We ran LAK on Cd4S2SeTe in P4mm and found that its mean atomic volume is 25 Å³/atom.
We ran HSE06 on Ti$_3$RhMnCo in I4/mmm, no. 139 (remark: doubtful) and found that its mean atomic volume is 14 Å³/atom.
Measurements on GaN (P63mc) at ambient pressure find a volume of 11.52 Å³/atom (diffraction). We ran PBEsol on β-GaN (8 GPa) and found that its mean atomic volume is 11 Å³/atom.
We ran MACE-MPA-0 (machine-learned potential) on LaCo3Pd2 in Cmmm (-2% uniaxial strain along [010]) and found that its mean atomic volume is 17 Å³/atom.
When HfZrTiTeS$_5$ in P1, no. 1 is calculated with HSE06+D3(BJ), the mean atomic volume is 22 Å³/atom.
We ran r2SCAN+rVV10 on In$_5$P$_4$Sb in R3m, no. 160 and found that its mean atomic volume is 27 Å³/atom.
We ran PBEsol on TiMo$_7$ in P4/mmm, no. 123 (-3% isotropic strain within the (001) plane) and found that its mean atomic volume is 15 Å³/atom.
When Cd$_2$ZnSe$_3$ in I-4m2, no. 119 (6 GPa) is calculated with r2SCAN, the mean atomic volume is 24 Å³/atom.
We ran PET-OMAD-S (machine-learned potential) on InGeSb in P213 and found that its mean atomic volume is 26 Å³/atom.
We ran PET-OMAD-S (machine-learned potential) on Zr$_6$In$_2$N in Fm-3m, no. 225 and found that its mean atomic volume is 20 Å³/atom.
We ran PBEsol on V$_6$GaSb in Pm-3, no. 200 and found that its mean atomic volume is 14 Å³/atom.
When In$_2$SbP in Cm, no. 8 is calculated with PBEsol, the mean atomic volume is 30 Å³/atom.
When Be$_2$Zn$_2$Se$_3$Te in R3m, no. 160 is calculated with PBEsol, the mean atomic volume is 21 Å³/atom.
When ScIn2AlN4 in P2/m is calculated with TM, the mean atomic volume is 11 Å³/atom.
As measured, SiO2 (P3121) has a volume of 12.62 Å³/atom (diffraction). We ran r2SCAN on SiO$_2$ in Pna2$_1$, no. 33 and found that its mean atomic volume is 15 Å³/atom.
We ran r2SCAN on MgZnO$_2$ in P3m1, no. 156 (2/2 superlattice) and found that its mean atomic volume is 12 Å³/atom.